Simulation summary

formula & symmetry & case & functional & remark & result & measured \\
\hline
CoZn2Sb2O8 & C2/c & - & PBE+U & - & computed k-mesh bandgap (can be wider than the actual bandgap, values under 0.1 eV given as 0) 0.27 eV & - \\
FeCo2Pd4 & R-3m, rhombohedral & - & PET-OMat-S (machine-learned potential) & - & ΔEf 0.0 eV/atom & - \\
VTe2 & - & two-dimensional structure & LDA & - & largest on-site spin moment 0.439 μB & - \\
TiTaNbC3 & P3m1 & - & LDA & - & density 9.439 g/cm3; avg. NN distance rNN 2.180 angstrom; lattice constant a 3.100 angstrom; lattice constant c 7.563 angstrom; average of the 6 shortest interatomic distances from the Ti site 2.166 angstrom & - \\
ZnNi3O4 & R-3m, rhombohedral & -2% (0001) biaxial strain & GGA-PBEsol & - & largest on-site spin moment 1.262 μB; E_strained − E_unstrained 6.164 meV atom⁻¹; mean biaxial stress (tension positive) -5.318 GPa & - \\
Sc2BiFeO6 & Cm, monoclinic & +2% (001) biaxial strain & LAK & - & largest on-site spin moment 4.030 μB & - \\
Ge3N4 & I-43d, cubic & - & MACE-MPA-0 (machine-learned potential) & - & energy relative to the P63/m phase 81.16 meV atom⁻¹ & - \\
ordered W0.5Mo0.5SeTe & P-6m2, hexagonal & +2% [11-20] uniaxial strain, lateral dimensions fixed & LDA & - & computed VBM–CBM gap 0.6 eV & - \\
ReMoO6 & Imma, orthorhombic & at 4.5 gigapascals & PET-OMAD-S (machine-learned potential) & doubtful & atomic volume 13 Å3/atom & - \\
LaAgOS & P3m1, trigonal & at 1.5 gigapascals & LAK & doubtful: this method may have relaxed the cell to another structure than the given one & computed smallest direct gap 0.391 eV & - \\
HAsTe3 & R-3, rhombohedral & - & GGA-PBEsol & - & ΔEf 0.2 eV/atom & - \\
SnGe5N8 & R-3m & -2.4% biaxial strain in the (11-20) plane & r²SCAN & - & atomic volume 10 Å3/atom & - \\
SnAl2HfO6 & P4/mmm, tetragonal & - & MACE-MPA-0 (machine-learned potential) & without LO-TO splitting & highest phonon wavenumber at q = 0 (without LO–TO splitting) 859 cm^-1 & - \\
CdSiNSb & P3m1, trigonal & uniaxial [1-100] strain of -0.75% & GGA-PBE & - & strain averaged over the two transverse directions 0.185 % & - \\
ordered Zr0.5Ti0.5S1.5Se0.5 & P3m1, trigonal & - & PBE+D3(BJ) & - & ΔEf -1.4 eV/atom & - \\
wurtzite CdTe & - & (0001) biaxial strain, ε∥ = +1%, ε⊥ = 0 & SevenNet-0 (machine-learned potential) & without LO-TO splitting & highest phonon wavenumber at q = 0 (without LO–TO splitting) 125 cm^-1 & unstrained CdTe (F-43m): highest zone-centre phonon = 141 cm⁻¹ (Raman scattering) \\
Be5Sc & P6/mmm, hexagonal & - & GGA-PBEsol & - & electronic DOS in a window of about ±0.2 eV centered on the Fermi energy 0.258 states/eV per atom; direction-averaged ωp 5.129 eV; bare in-plane plasma frequency ωp,ab 5.046 eV; c-axis Drude plasma frequency 5.292 eV; direction-averaged ρλ 11.71 10⁻¹⁶ Ω m²; ρ0λ within the basal plane 11.83 10⁻¹⁶ Ω m² & - \\
Co3NiSi8 & Pmmm, orthorhombic & +1% (001) biaxial strain & GGA-PBEsol & - & lattice constant a 3.799 angstrom; b 5.377 angstrom; lattice constant c 7.469 angstrom; density 5.008 g/cm3; avg. NN distance rNN 2.298 angstrom; shortest Ni–X distance (X in the first shell) 2.329 angstrom & - \\
RbCuTiN2 & P-4m2, tetragonal & - & GGA-PBE & - & density 4.369 g/cm3; avg. NN distance rNN 2.219 angstrom; lattice constant a 3.612 angstrom; lattice constant c 6.550 angstrom; average of the 4 shortest interatomic distances from the Ti site 2.035 angstrom & - \\
InAlPSb & P3m1 & - & PET-OMAD-S (machine-learned potential) & - & lowest optical phonon frequency at Γ (imaginary shown as negative) 46.50 cm^-1 & - \\
La2Se2HI & Pmm2, orthorhombic & +1% (100) biaxial strain & HSE06@PBE & - & computed VBM–CBM gap 1.0 eV & - \\
MgTe & P63/mmc, hexagonal & at 4 gigapascals & revPBE & - & computed smallest direct gap 0.801 eV & MgTe (F-43m) at ambient pressure: band gap = 3.5 eV (quoted in the Experimental column of Table 1) \\
ScAgS2 & R3m & - & SevenNet-l3i5+D3(BJ) (machine-learned potential) & - & ΔEf -1.3 eV/atom & - \\
Sr4Fe5P5 & Cmcm, orthorhombic & - & GGA-PBE & - & ΔEf -0.5 eV/atom & - \\
IrNiGeSi & Pmn21, orthorhombic & - & vdW-DF2 & doubtful: it includes the strain energy of another functional's geometry & ΔEf -0.1 eV/atom & - \\
ordered NbAs0.5P0.5 & Pc, monoclinic & -0.75% (001) biaxial strain & PET-OMat-S (machine-learned potential) & - & E_strained − E_unstrained 1.787 meV atom⁻¹; mean biaxial stress (tension positive) -2.329 GPa & - \\
SiC & P3m1, trigonal & - & GW (G0W0@PBEsol) & - & computed VBM–CBM gap 2.6 eV & SiC (hexagonal, c = 1.5117 nm, P63mc): band gap = 2.86 eV (300 K) \\
ordered Ge0.25Si0.75O2 & P3, trigonal & -1.2% (0001) biaxial strain & rigid-ion Morse (force field) & - & E_strained − E_unstrained 2.138 meV atom⁻¹; mean biaxial stress (tension positive) -1.496 GPa & - \\
W5Mo2 & I4/mmm, tetragonal & +2.4% (001) biaxial strain & AM05 & - & electronic DOS in a window of about ±0.2 eV centered on the Fermi energy 0.529 states/eV per atom & - \\
cubic SrTiO3 & Pm-3m, cubic & - & GGA-PBE & - & atomic volume 12 Å3/atom & volume = 11.91 Å³/atom (diffraction) \\
SnMnFe3O7 & P63, hexagonal & - & r²SCAN & - & magnetic moment 0.0 Bohr magnetons per atom & - \\
TaVO5 & I4mm, tetragonal & at 4 gigapascals & rev-vdW-DF2 & - & atomic volume 17 Å3/atom & TaVO5 (Pnma) at ambient pressure: volume = 16.19 Å³/atom (diffraction) \\